DFT results

LiHfPd (P4/nmm) by r²SCAN → bulk modulus 68 GPa
PbTaS2 (P-6m2) by r²SCAN → net moment 0.00 μB per atom
ThRh2In2 (Cmc21, no. 36) by rev-vdW-DF2 → net moment 0.00 μB per atom
copper(II) orthoarsenate (Cu3(AsO4)2) (P-1, no. 2) by r2SCAN+U with independent particles and r2SCAN+U's gap → spread of the onset of absorption between polarisations 0.18 eV, electronic permittivity by independent particles 4.15, absorption coefficient at 589 nm 0.00 per μm
Sr2Ga2TaSbO10 (P2/c, no. 13) by r2SCAN with the gap of HSE06, with independent particles → film's extinction coefficient k at 193 nm 0.57, film's refractive index n at 193 nm 2.46
TaRuB (Pmma, no. 51) by r²SCAN → bulk modulus 308 GPa
SrLaMgTaO6 (Pc, no. 7), (011)-oriented surface by r2SCAN+rVV10 → surface energy 1.70 J/m²
CdIn4P4S (R3m), temperature: 300, grain: 20 by r2SCAN+rVV10 → lattice thermal conductivity in its best direction at 300 K by the Boltzmann equation in r2SCAN 22.49 W/(m K), mean lattice thermal conductivity with one isotope of each element at 300 K by the Boltzmann equation in r2SCAN 20.67 W/(m K), share of the heat-carrying phonons' scattering that is by four-phonon collisions at 300 K by the Boltzmann equation in r2SCAN 24.9 %, free path beyond which half of the heat is carried at 300 K by the Boltzmann equation in r2SCAN 174.9 nm, lattice thermal conductivity along a at 300 K by the Boltzmann equation in r2SCAN 22.49 W/(m K), lattice thermal conductivity along b at 300 K by the Boltzmann equation in r2SCAN 22.49 W/(m K)
Cu3Zn (P-6m2, no. 187) by r²SCAN → volume 11.9 Å³ per atom
C40 CrSi2 (P6222) by PBEsol → shear modulus 167 GPa, Young's modulus 397 GPa [expt.: shear modulus 153.3 GPa (single crystal), Young's modulus 354.6 GPa]
Ta3Nb7 (C2/m), (100) surface by r²SCAN → surface energy 2.64 J/m²
olivine-type dicalcium germanate by Boltzmann equation in r2SCAN → share of the lattice thermal conductivity that is tunnelling between modes at 300 K by the Boltzmann equation in r2SCAN 5.39 %, ratio of the best direction's lattice thermal conductivity to the worst's at 300 K by the Boltzmann equation in r2SCAN 1.57, lattice thermal conductivity in its worst direction at 300 K by the Boltzmann equation in r2SCAN 5.14 W/(m K), mean width of the phonons, as a share of their frequency, in r2SCAN at 300 K 1.6 %, mean lattice thermal conductivity in r2SCAN at 300 K 7.06 W/(m K) [expt.: Ca2GeO4 (cunyite, Pnma): thermal conductivity 0.03 W/(cm K) (298 K, Cr4+-doped laser crystal)]